Computed values

LDA run on brucite H2MgO2 finished: E_f = -2.02 eV atom⁻¹ [experimental value: formation enthalpy -924.8 kJ/mol (298.15 K, assessed experimental reference value)]